Calculated properties

CeNi in R-3m was studied in HSEsol+SOC, where its calculated bandgap equals 0.00 eV. In the lab, CeNi (Cmcm) shows a band gap of 0 eV (a metal, no gap).